According to r²SCAN+U, monoclinic Li$_{2}$CoO$_{3}$ in P2$_{1}$/m, #11 has an E$_{f}$ of -1.68 eV atom⁻¹.
At the LDA against the same mixture level, Be2PdS3 in P42/mmc (compare: mixture) shows an energy above the competing phase assemblage in the local-density approximation of 31 meV atom⁻¹.
At the GGA-PBE level, Cs4AuSb in I41/amd shows a V/N of 60.1 Å^3/atom.
At the r²SCAN+rVV10 level, K2Co2O5 in C2/m shows a net magnetic moment μ of 0.00 μB/atom.
At the r²SCAN level, Li2MnNi4In3 in R3m shows a net magnetic moment μ of 0.50 μB/atom.
At the r²SCAN with independent particles and HSE06's gap, at long wavelengths level, Cs2Hg3Te4 in Pbcn (gap: HSE06, wavelength: 589, thickness: 500) shows a static refractive index in the independent-particle approximation of 2.73 and an independent-particle birefringence Δn in the long-wavelength limit of 0.213.
At the GGA-PBE level, orthorhombic V$_{3}$PtB$_{4}$ in Pmmm, #47 shows a V/N of 9.5 Å^3/atom.
According to r²SCAN+D4, triclinic NH$_{3}$S$_{4}$Cl$_{2}$ in P$\bar{1}$, #2 has a net magnetic moment μ of 0.00 μB/atom.
At the r²SCAN level, tetragonal BaMg$_{2}$CdIn in I4mm, #107 shows an E$_{f}$ of -0.32 eV atom⁻¹.
At the r²SCAN+U level, tetragonal NiPoF$_{6}$ in I4/m, #87 shows a calculated min. direct gap of 4.66 eV.
According to r²SCAN+rVV10, rhombohedral Pb$_{6}$Mg$_{2}$Ge$_{11}$O$_{30}$ in R$\bar{3}$, #148 has a net magnetic moment μ of 0.00 μB/atom.
At the r²SCAN level, orthorhombic PrBi$_{2}$ in Cmce, #64 (remark: 4f moments left out) shows a net magnetic moment μ of 0.00 μB/atom.
According to r²SCAN, tetragonal LaCoNiSi$_{2}$ in I$\bar{4}$m2, #119 has a shear modulus of 81 GPa and a modulus of elasticity of 199 GPa.
At the r²SCAN+U level, orthorhombic CsCoFeO$_{4}$ in P222$_{1}$, #17 shows a net magnetic moment μ of 0.00 μB/atom.
According to r²SCAN, orthorhombic LiScSnO$_{4}$ in Imma, #74 has a V/N of 12.2 Å^3/atom.
According to GGA-PBE, tetragonal Tl$_{2}$GeTe$_{5}$ in I4/mcm, #140 has an E$_{f}$ of -0.14 eV atom⁻¹.
According to r²SCAN, monoclinic Ba$_{2}$FeO$_{4}$ in C2/m, #12 has an E$_{f}$ of -2.33 eV atom⁻¹.
At the r²SCAN+rVV10 level, orthorhombic FeAlO$_{2}$(OH)$_{2}$ in Fdd2, #43 shows a net magnetic moment μ of 0.00 μB/atom.
At the r²SCAN+rVV10 level, monoclinic PbU$_{2}$O$_{4}$Br$_{4}$ in C2/m, #12 shows a maximum local moment m$_{max}$ of 0.88 μ_B, a net magnetization of 0.00 T and an E(lowest non-FM order) − E(FM) of -13 meV per magnetic atom.
According to DFT-LDA, Ir2BeSi in Fm-3m has a net magnetic moment μ of 0.00 μB/atom.
According to r²SCAN, AgCl in R3m has an E$_{f}$ of -0.61 eV atom⁻¹. When AgCl (Fm-3m) is measured, the formation enthalpy is -127.07 kJ/mol, or -0.65849 eV/atom (298.15 K).
At the HSE06 under pressure (with r²SCAN+rVV10's cells and pressures) level, Rb2NaRhF6 in Fm-3m shows a HSE06 band gap volume deformation potential of -1.43 eV and a HSE06 volume deformation potential of the minimum direct band gap of -1.43 eV.
At the r²SCAN+rVV10 level, orthorhombic Tl$_{2}$Hg$_{3}$Se$_{4}$ in C222, #21 shows an E$_{f}$ of -0.21 eV atom⁻¹.
According to r²SCAN, hexagonal rhenium diboride has a V/N of 9.1 Å^3/atom. As measured, it has a volume of 9.08 Å³/atom (diffraction).
At the r²SCAN+U level, monoclinic FeCrO$_{2}$(OH)$_{2}$ in Cc, #9 shows a maximum local moment m$_{max}$ of 3.92 μ_B, a net magnetization of 0.00 T and an E(lowest non-FM order) − E(FM) of -90 meV per magnetic atom.
According to GGA-PBE, orthorhombic Cs$_{2}$PtAs$_{2}$ in Cmcm, #63 has a calculated density of 5.92 g/cm3, a decomposition energy ΔE$_{d}$ (compound minus competing phases) of 193 meV atom⁻¹, an energy of cohesion of 2.91 eV atom⁻¹ and a D(E$_{F}$) of 0.93 per eV per atom.
According to r²SCAN, Cs2CoVF6 in Pmma has a maximum local moment m$_{max}$ of 2.59 μ_B, a net magnetization of 0.00 T and an E(lowest non-FM order) − E(FM) of -40 meV per magnetic atom.
At the r²SCAN+rVV10 with independent particles and HSE06's gap, at long wavelengths level, orthorhombic Tl$_{2}$AgVS$_{4}$ in Fddd, #70 (gap: HSE06, wavelength: 589, thickness: 500) shows a static refractive index in the independent-particle approximation of 2.73 and an independent-particle birefringence Δn in the long-wavelength limit of 0.105.
According to HSE, tetragonal trilithium tantalate in I$\bar{4}$2m, #121 has an E$_{f}$ of -2.53 eV atom⁻¹.
At the r²SCAN level, orthorhombic Rb$_{2}$Fe$_{3}$S$_{4}$ in Ibam, #72 shows a maximum local moment m$_{max}$ of 3.18 μ_B, a net magnetization of 0.00 T and an E(lowest non-FM order) − E(FM) of -131 meV per magnetic atom.
At the an optimally tuned hybrid (PBE-based) level, orthorhombic Cs$_{2}$Pt$_{3}$Se$_{4}$ in Fmmm, #69 shows a tuned short-range exact-exchange admixture of 20.2 % and a ⟨r²⟩ − ⟨r⟩² of the Wannier function used for tuning of 1.66 Å².
At the r²SCAN level, hexagonal Sr$_{3}$OsN$_{3}$ in P6$_{3}$/m, #176 shows an E$_{f}$ of -0.74 eV atom⁻¹.